Computed values

DFT-r2SCAN gives fcc Pd a second-order elastic constant C44 of 63.05 GPa, a ν_VRH of 0.394, a polycrystalline longitudinal sound velocity of 4.511 km s⁻¹, an isotropic aggregate VS of 1.884 km s⁻¹ and a Debye temperature from elastic wave velocities of 257.7 K. Experimentally, it has a C44 of 71.37 GPa (single crystal, 293 K, ultrasonic), a Poisson's ratio of 0.38 (polycrystalline average), a longitudinal speed of sound of 4372 m/s (polycrystal, 293 K), a transverse speed of sound of 1932 m/s (polycrystal, 293 K) and a Debye temperature of 275 K.

PET-MAD-S 1.6 (machine-learned potential) gives LaCuNCl (R3m) a second-order elastic constant C44 of 3.52 GPa and a ν_VRH of 0.414.

PET-OMat-S (machine-learned potential) predicts that PdCo2MnNi4 (P-4m2) has a second-order elastic constant C44 of 116.8 GPa, a ν_VRH of 0.280, a polycrystalline longitudinal sound velocity of 5.353 km s⁻¹, an isotropic aggregate VS of 2.961 km s⁻¹ and a Debye temperature from elastic wave velocities of 433.8 K.

PET-OMAD-S+D3(BJ) (machine-learned potential) predicts that WMo3S8 (P-6m2) has a second-order elastic constant C44 of 26.27 GPa and a ν_VRH of 0.237.

vdW-DF gives CaAl2Si2-type BaCd2As2 (P-3m1) a second-order elastic constant C44 of 21.76 GPa, a ν_VRH of 0.256, a polycrystalline longitudinal sound velocity of 3.562 km s⁻¹, an isotropic aggregate VS of 2.041 km s⁻¹ and a Debye temperature from elastic wave velocities of 217.1 K.

PET-OMat-S (machine-learned potential) predicts that Mn3Fe3Cd2 (P-6m2) has a second-order elastic constant C44 of 27.97 GPa, a ν_VRH of 0.324, a polycrystalline longitudinal sound velocity of 3.724 km s⁻¹, an isotropic aggregate VS of 1.901 km s⁻¹ and a Debye temperature from elastic wave velocities of 258.5 K.

DFT-PBEsol gives Au (Fm-3m) a second-order elastic constant C44 of 37.69 GPa, a ν_VRH of 0.430, a polycrystalline longitudinal sound velocity of 3.308 km s⁻¹, an isotropic aggregate VS of 1.160 km s⁻¹ and a Debye temperature from elastic wave velocities of 151.8 K. Experimentally, it has a C44 of 43.6 GPa (fcc, single crystal), a Poisson's ratio of 0.42 (fcc, as drawn), a longitudinal speed of sound of 3200 m/s, or 3.2 km/s (typical value), a transverse speed of sound of 1.2 km/s (polycrystal, 295 K) and a Debye temperature of 170 K (fcc).

PET-OMat-S (machine-learned potential) gives MnNbP2 (P-3m1) a second-order elastic constant C44 of 169.2 GPa, a ν_VRH of 0.234, a polycrystalline longitudinal sound velocity of 6.628 km s⁻¹, an isotropic aggregate VS of 3.908 km s⁻¹ and a Debye temperature from elastic wave velocities of 525.9 K.

SevenNet-0+D3(BJ) (machine-learned potential) gives LaZnPO (P4/nmm) a second-order elastic constant C44 of 38.97 GPa, a ν_VRH of 0.295, a polycrystalline longitudinal sound velocity of 4.668 km s⁻¹, an isotropic aggregate VS of 2.518 km s⁻¹ and a Debye temperature from elastic wave velocities of 322.6 K.

DFT-PBEsol gives SnP (Fm-3m) (in the unit cell of SnAs) a second-order elastic constant C44 of 31.12 GPa.

PET-MAD-S 1.6 (machine-learned potential) gives SnSi5 (I-4m2) a second-order elastic constant C44 of 57.07 GPa, a ν_VRH of 0.253, a Vickers hardness HV from an empirical formula of 6.891 GPa, a polycrystalline longitudinal sound velocity of 6.554 km s⁻¹, an isotropic aggregate VS of 3.769 km s⁻¹ and a Debye temperature from elastic wave velocities of 442.6 K.

MACE-MPA-0 (machine-learned potential) predicts that Cu2GaAlO4 (P-3m1) has a second-order elastic constant C44 of 35.18 GPa.

SevenNet-l3i5 (machine-learned potential) gives YSc2N3 (P-3m1) a second-order elastic constant C44 of 120.3 GPa.

PBE+D3 gives wurtzite BeTe (remark: doubtful) a second-order elastic constant C44 of 32.23 GPa.

MACE-MPA-0 (machine-learned potential) gives Co2NiCu2 (R3m) a second-order elastic constant C44 of 63.69 GPa.

PW91 gives ZrSi (Fm-3m) (on the lattice of ZrAs) a second-order elastic constant C44 of 24.14 GPa.

DFT-PBE gives B2 RuAl a second-order elastic constant C44 of 125.4 GPa, a ν_VRH of 0.275, a polycrystalline longitudinal sound velocity of 6.659 km s⁻¹, an isotropic aggregate VS of 3.708 km s⁻¹ and a Debye temperature from elastic wave velocities of 515.6 K. In experiments on it, the Poisson's ratio is 0.28 (polycrystal, experimental column of Table 8).

SevenNet-0 (machine-learned potential) predicts that Sn3Si5 (R3m) has a second-order elastic constant C44 of 18.41 GPa.

MACE-MPA-0 (machine-learned potential) gives HfTa2C3 (I4/mmm) a second-order elastic constant C44 of 206.8 GPa.

PET-MAD-S 1.6 (machine-learned potential) predicts that Pb3MgS4 (R-3m) has a second-order elastic constant C44 of 41.42 GPa.

PET-OMat-S (machine-learned potential) predicts that NbSiC2 (P63mc) has a second-order elastic constant C44 of 42.11 GPa, a ν_VRH of 0.315, a polycrystalline longitudinal sound velocity of 7.713 km s⁻¹, an isotropic aggregate VS of 4.011 km s⁻¹ and a Debye temperature from elastic wave velocities of 576.4 K.

MACE-MPA-0 (machine-learned potential) predicts that CdZnSi2O6 (R3) has a second-order elastic constant C44 of 26.68 GPa, a ν_VRH of 0.278, a polycrystalline longitudinal sound velocity of 5.904 km s⁻¹, an isotropic aggregate VS of 3.275 km s⁻¹ and a Debye temperature from elastic wave velocities of 492.6 K.

EAM (force field) gives Ag2Cu3 (R-3m) a second-order elastic constant C44 of 31.75 GPa, a ν_VRH of 0.374, a polycrystalline longitudinal sound velocity of 4.051 km s⁻¹, an isotropic aggregate VS of 1.817 km s⁻¹ and a Debye temperature from elastic wave velocities of 250.9 K.

DFT-r2SCAN predicts that bcc W has a second-order elastic constant C44 of 147.3 GPa, a ν_VRH of 0.293, a polycrystalline longitudinal sound velocity of 5.293 km s⁻¹, an isotropic aggregate VS of 2.861 km s⁻¹ and a Debye temperature from elastic wave velocities of 379.6 K. In experiments on it, the C44 is 151.4 GPa (bcc, single crystal, 298 K), the Poisson's ratio is 0.28 (wire), the longitudinal speed of sound is 5.22 km/s (polycrystal, 295 K), the transverse speed of sound is 2887 m/s (293 K) and the Debye temperature is 400 K (compiled low-temperature limit).

PET-OMAD-S (machine-learned potential) predicts that CaZn2AsBi (P3m1) has a second-order elastic constant C44 of 7.00 GPa.

PET-OMat-S (machine-learned potential) predicts that MnNi2 (I4/mmm) has a second-order elastic constant C44 of 96.69 GPa, a ν_VRH of 0.298, a polycrystalline longitudinal sound velocity of 5.112 km s⁻¹, an isotropic aggregate VS of 2.741 km s⁻¹ and a Debye temperature from elastic wave velocities of 401.8 K.

DFT-r2SCAN gives face-centered cubic Ru a second-order elastic constant C44 of 266.0 GPa, a ν_VRH of 0.250, a polycrystalline longitudinal sound velocity of 6.984 km s⁻¹, an isotropic aggregate VS of 4.030 km s⁻¹ and a Debye temperature from elastic wave velocities of 558.1 K. As measured, Ru (A3, P63/mmc) has a Debye temperature of 580 K. As measured, Ru (P63/mmc) has a longitudinal speed of sound of 6728 m/s (polycrystal, 293 K). As measured, Ru (hcp, P63/mmc) has a Poisson's ratio of 0.25 and a transverse speed of sound of 3740 m/s.

PET-OMat-S (machine-learned potential) gives VNbC2 (P-6) a second-order elastic constant C44 of 109.6 GPa, a ν_VRH of 0.321, a polycrystalline longitudinal sound velocity of 7.585 km s⁻¹, an isotropic aggregate VS of 3.891 km s⁻¹ and a Debye temperature from elastic wave velocities of 581.4 K.

MACE-MPA-0 (machine-learned potential) predicts that SrCaNb2O6 (P4/mmm) has a second-order elastic constant C44 of 41.51 GPa, a ν_VRH of 0.333, a polycrystalline longitudinal sound velocity of 7.318 km s⁻¹, an isotropic aggregate VS of 3.662 km s⁻¹ and a Debye temperature from elastic wave velocities of 515.4 K.

EAM (force field) predicts that W2AuAl5 (P4/mmm) has a second-order elastic constant C44 of 33.08 GPa.

DFT (LDA) gives ZnSiN2 (P-6m2) a second-order elastic constant C44 of 10.14 GPa.

MEAM (force field) gives FeMn2 (P-3m1) a second-order elastic constant C44 of 34.69 GPa, a ν_VRH of 0.370, a polycrystalline longitudinal sound velocity of 5.215 km s⁻¹, an isotropic aggregate VS of 2.371 km s⁻¹ and a Debye temperature from elastic wave velocities of 345.4 K.